We ran PW91 on SnTe2Zn (P-6m2, #187) (remark: doubtful: it includes the strain energy of another functional's geometry) and found that its formation energy is -0.1 eV/atom. When CdMg2O4Zn (P4/mmm, #123) is calculated with SevenNet-0 (machine-learned potential), the formation energy is -1.9 eV/atom. When Bi4SSeTe4 (C2/m, #12) is calculated with PBE+D3(BJ), the formation energy is -0.3 eV/atom. We ran rev-vdW-DF2 on RhW (Pm-3m, #221) and found that its formation energy is 0.4 eV/atom. When Cu10LaSr (P6/mmm, #191) is calculated with PBE, the formation energy is -0.1 eV/atom. We ran r²SCAN on GeSi (P63mc, #186) (starting from the P63mc structure) (remark: doubtful: it includes the strain energy of another functional's geometry) and found that its formation energy is 0.0 eV/atom. When As4Ga5Sb (Cm, #8) is calculated with r2SCAN+D3(BJ) (remark: doubtful: it includes the strain energy of another functional's geometry), the formation energy is -0.4 eV/atom. When Ge4S2SeTe (Pm, #6) is calculated with rev-vdW-DF2, the formation energy is -0.2 eV/atom. When hafnium titanate (HfTiO4) (P-4m2, #115) is calculated with r²SCAN (remark: doubtful: it includes the strain energy of another functional's geometry), the formation energy is -3.5 eV/atom. In experiments on HfTiO4 (orthorhombic alpha-PbO2 type, disordered, Pbcn), the formation enthalpy is -2034 kJ/mol (powder, 298 K, oxide-melt solution calorimetry with tabulated oxide enthalpies). When AsIn5N2Sb2 (C2, #5) is calculated with PBEsol, the formation energy is 0.1 eV/atom. We ran revTPSS on MgO4Zn3 (Pm, #6) (remark: doubtful: it includes the strain energy of another functional's geometry) and found that its formation energy is -1.7 eV/atom. When LaScTa2O8 (Cm) is calculated with PBEsol, the formation energy is -3.2 eV/atom. We ran PBE on Nb3S4Se4Ta (P3m1, #156) (remark: doubtful: it includes the strain energy of another functional's geometry) and found that its formation energy is -0.9 eV/atom. We ran LDA on AlAsGaIn2Sb3 (Amm2, #38) and found that its formation energy is -0.2 eV/atom. When O8SiSn3 (R-3, #148) is calculated with PBEsol, the formation energy is -1.9 eV/atom. When indium mononitride (InN) (F-43m, #216) is calculated with LDA, the formation energy is -0.2 eV/atom. Measurements on InN (wurtzite, P63mc) find a formation enthalpy of -4.6 kcal/mol (298 K). When SSeSn2 (Amm2, #38) is calculated with LDA (remark: doubtful: it includes the strain energy of another functional's geometry), the formation energy is -0.5 eV/atom. We ran SevenNet-0 (machine-learned potential) on Mg2GeSiO6 (R3) and found that its formation energy is -2.4 eV/atom. We ran MACE-MPA-0 (machine-learned potential) on RhPtCu6 (P-6m2) and found that its formation energy is 0.0 eV/atom. We ran LDA on AuBe (Pm-3m) and found that its formation energy is -0.2 eV/atom. When Hf2MnO6Zn (R3, #146) is calculated with PBE, the formation energy is -2.6 eV/atom. We ran revTPSS on B2S6ScY (R-3, #148) and found that its formation energy is -1.2 eV/atom. When Nb2WMoS8 (Pmm2) is calculated with r²SCAN (remark: doubtful: it includes the strain energy of another functional's geometry), the formation energy is -1.1 eV/atom. We ran PBEsol on SnGe3O4 (Cmmm) (remark: doubtful: it includes the strain energy of another functional's geometry) and found that its formation energy is -0.7 eV/atom.